Simulation summary

compound, space group, system, theory, volume [Å³/atom], experimental value
orthorhombic hafnium tin selenide (Hf2SnSe6), Immm, 4 GPa, MACE-MPA-0 (machine-learned potential), 22.7, -
orthorhombic rubidium lithium germanide (RbLiGe2), Imm2, -, GGA-PBEsol, 39.1, -
rhombohedral intermetallic AuAg3In, R3m, "(0001) biaxial strain, ε = +3%", PET-OMAD-S (machine-learned potential), 18.4, -
monoclinic GeSi2C2Sn, Cm, -, PET-OMAD-S (machine-learned potential), 15.0, -
tetragonal manganese platinum nitride (Mn3PtN), P-4m2, -, GGA-PBEsol, 11.3, Mn3PtN (Pm-3m): volume 12.53 Å³/atom (diffraction)
15R-ZnS, -, -, GGA-PBEsol, 19.2, "volume 19.85 Å³/atom (15-layer polytype, diffraction)"
trigonal indium aluminum phosphide (InAl2P3), P3m1, uniaxially strained by +1% along [1-100], DFT-LDA, 21.9, -
tetragonal cesium manganese phosphide (CsMn2P2), I4/mmm, -, GGA-PBE, 21.6, volume 23.87 Å³/atom (diffraction)
trigonal Sn3S2Se4, P-3m1, P-3m1 atomic arrangement with 33% mixed pairs, PBE+D3(BJ), 24.4, -
α-cristobalite SiO2, P4_32_12, 7.5 GPa, PET-MAD-S 1.6 (machine-learned potential), 11.1, "SiO2 (P41212) at ambient pressure: volume 14.36 Å³/atom (301 K, diffraction)"
AlGe2TaO6, P4/mmm, -, GGA-PBEsol, 11.4, -
orthorhombic PbSnSTe, Pmm2, "(001) biaxial strain, ε = -3%", GGA-PBE, 31.0, -
zinc blende SiSn, -, uniaxially strained by +1% along [111], revPBE, 28.7, -
tetragonal barium cobalt bismuth oxide (BaCo2Bi2O), P4/mmm, "(001) biaxial strain, ε = -0.75%", GGA-PBE, 22.5, -
stumpflite (PtSb), -, -, r²SCAN, 20.9, volume 20.10 Å³/atom (diffraction)
orthorhombic hafnium iron silicide (HfFeSi), Pnma, -, GGA-PBE, 14.5, -
cubic cobalt iron oxide (CoFe2O4), Fd-3m, "(001) biaxial strain, ε = +1.5%", GGA-PBEsol, 9.3, -
orthorhombic CsRbSnFI5, Imm2, -, PET-MAD-S 1.6 (machine-learned potential), 42.6, -
rhombohedral SiGe, R-3m, "(0001) biaxial strain, ε = -0.5%", GGA-PBEsol, 21.3, -
monoclinic Ga8P5As3, Pm, "(100) biaxial strain, ε = +1%", GFN1-xTB (tight binding), 23.3, -
trigonal tantalum tungsten molybdenum carbide (TaW2Mo3C6), P3m1, "(0001) biaxial strain, ε = +1.5%", GGA-PBE, 10.9, -
orthorhombic hafnium nickel silicide (Hf3Ni2Si3), Cmcm, -, PET-MAD-S 1.6 (machine-learned potential), 15.0, volume 15.35 Å³/atom (diffraction)
orthorhombic cadmium zinc sulfide (CdZnS2), Ima2, -, r²SCAN, 22.4, -
trigonal W3MoS7Se, P3m1, -, GFN1-xTB (tight binding), 17.3, -